Q: What does PBE0 give for InN (space group F-43m)?
A: The calculated band gap is 1.2 eV.
As measured, it has a band gap of 0.61 eV (zincblende, direct).

Task: estimate the PBEsol result for YSc3In2P2N4 (space group C2/m).
Answer: mean density of states in a window of roughly ±0.4 eV centred on E_F 0.155 states/eV per atom

Task: estimate the LDA result for a N atom occupying an O lattice site (NO) (site 6 of 6) in TaNbO5 (space group P2/m) (5% N-doped) (remark: doubtful).
Answer: largest on-site spin moment 0.243 μB

Q: What does PBE give for a Si atom occupying a Ga lattice site (SiGa) (site 2 of 2) in GaAl2As3 (space group P3m1) (sublattice concentration 1/8)?
A: The ΔE_sub is 1.3 eV.

Q: What does PBEsol give for Si4C3Ge (space group Amm2)?
A: The cell length a is 3.166 Å, the cell length b is 6.678 Å and the lattice parameter c is 9.469 Å.

Q: What does PBEsol give for the neutral Ga self-interstitial (Ga_i) in Ga3PAs2 (space group P3m1) (24-atom supercell)?
A: The maximum host-atom displacement is 2.350 Å.

Task: estimate the PBEsol result for the WMo2 (1 0 0) surface (space group Fmmm) (7.8 Å thin film).
Answer: electron work function 4.2 eV

Q: What does PBEsol give for ordered ZnTe0.5Se0.5 (space group Cm)?
A: The electron band mass is 0.09 m₀.

Task: estimate the rev-vdW-DF2 result for GeSb2S2Te2 (space group R3m) (remark: doubtful: the gap is so narrow that the bands may be inverted).
Answer: electron band mass 0.10 m₀

Q: What does PBE give for a (110)-oriented slab of AlAs (~10 Å thick, outermost As replaced by N)?
A: The electron work function is 4.7 eV.

Q: What does LDA give for a neutral H interstitial in ZrHfS2Se2 (space group P-3m1) (24-atom cell, from the pure elements) (remark: doubtful: it includes the strain energy of another functional's geometry)?
A: The defect formation energy is 0.3 eV.

Task: estimate the mBJ result for Mg3S2Se (space group C2/m) (under +2% of biaxial strain in the (11-20) plane ({110} on the underlying cubic axes)).
Answer: calculated widest band gap in the vicinity of the Fermi level 2.841 eV and calculated energy of the lowest unoccupied state relative to the highest occupied state 2.841 eV

Q: What does PW91 give for the anatase-type ZrO2 (0 0 1) surface (10.8 Å thin film) (remark: doubtful: it includes the strain energy of another functional's geometry)?
A: The surface energy σ is 1.1 J/m2.
As measured, ZrO2 (amorphous) has a mean surface energy of 0.7 J/m² (surface enthalpy, derived from experimental data).

Q: What does PBE give for a neutral Cu-on-Al antisite defect (CuAl) in AuCuAl4 (space group I422) (24-atom host supercell, chemical potentials taken from the elemental phases) (remark: doubtful: it includes the strain energy of another functional's geometry)?
A: The defect formation energy is 0.4 eV.

Q: What does PBE give for ordered Zr0.5Ti0.5Li (space group Imma)?
A: The calculated band gap is 0.0 eV.

Q: What does PBE+D3(BJ) give for a 2D sheet of α-SnO (3L)?
A: The average nearest-neighbour interatomic distance is 2.237 Å, the thickness between the outermost atoms is 11.91 Å and the mean interlayer d-spacing is 4.782 Å.

Task: estimate the PBEsol result for Li2Fe2PAs (space group P4mm) (remark: doubtful).
Answer: lattice parameter c 5.988 Å

Q: What does PBE give for the neutral O self-interstitial (O_i) in RuO2 (space group P42/mnm) (24-atom supercell)?
A: The mean density of states in a window of roughly ±0.4 eV centred on E_F is 0.653 states/eV per atom.

Task: estimate the PBEsol result for a (110)-oriented slab of GaN (~10 Å thick).
Answer: calculated direct band gap 1.657 eV

Task: estimate the PBE result for the PdPb2Sn2 (1 0 0) surface (space group P2/c) (6.0 Å thin film).
Answer: average nearest-neighbour interatomic distance 2.842 Å, height difference between the highest and lowest nuclei in the film 2.977 Å and shortest interatomic distance 2.796 Å

Q: What does HSE06 give for rock-salt CsCl (space group Fm-3m)?
A: The calculated direct band gap is 6.295 eV.
In the lab, CsCl (CsCl type, Pm-3m) shows a band gap of 8.3 eV (mostly low-temperature values).

Task: estimate the MACE-MPA-0 (machine-learned potential) result for Co4Pt3Pd (space group Pmmm).
Answer: G_VRH 104.7 GPa, VRH-averaged elastic modulus E 270.9 GPa and Poisson's ratio (Voigt–Reuss–Hill average) 0.293

Task: estimate the PBEsol result for the (010) surface of HfZrO4 (space group P21/m) (7.2 Å film).
Answer: ionization energy 5.9 eV

Task: estimate the PW91 result for fluoroperovskite CsCaF3.
Answer: G_VRH 28.15 GPa, VRH-averaged elastic modulus E 71.28 GPa, second-order elastic constant C11 100.4 GPa, second-order elastic constant C12 25.98 GPa and second-order elastic constant C44 23.34 GPa
As measured, it has a shear modulus of 30.6 GPa (Voigt average of measured elastic constants), a C11 of 102 GPa, a C12 of 25.3 GPa and a C44 of 25.5 GPa.

Q: What does PBE give for the HfTa2C3 (0 0 1) surface (space group Immm) (4.8 Å thin film)?
A: The surface energy σ is 3.8 J/m2.

Q: What does PBEsol give for the neutral Sn vacancy (VSn) in a sheet of TaSn2S5Se (36-atom host supercell, chemical potentials taken from the elemental phases)?
A: The defect formation energy is 3.2 eV.

Task: estimate the PBE+D3(BJ) result for a 2D sheet of tetradymite (Bi2Te2S) (space group R-3m) (1 ML).
Answer: conduction band minimum below the vacuum level 4.4 eV

Q: What does PBEsol give for the (1 1 0) surface plane of chernovite (YAsO4) (5.0 Å thin film)?
A: The calculated direct band gap is 3.574 eV.

Q: What does WC give for TaTi2Ge2Si4 (space group P2)?
A: The mean density of states in a window of roughly ±0.4 eV centred on E_F is 0.336 states/eV per atom.

Q: What does r²SCAN give for the (010) surface of In3AlGaN2As3 (space group Cm) (7.8 Å film)?
A: The ionization energy is 5.2 eV.

Q: What does optB88-vdW give for the α-Nb2C (1 0 0) surface (space group Pnma) (21.7 Å thin film) (remark: doubtful: it includes the strain energy of another functional's geometry)?
A: The surface energy σ is 3.2 J/m2.

Task: estimate the EAM (force field) result for the (110) surface of FeCoNi2 (space group Pmmm) (8.0 Å film).
Answer: surface energy σ 1.7 J/m2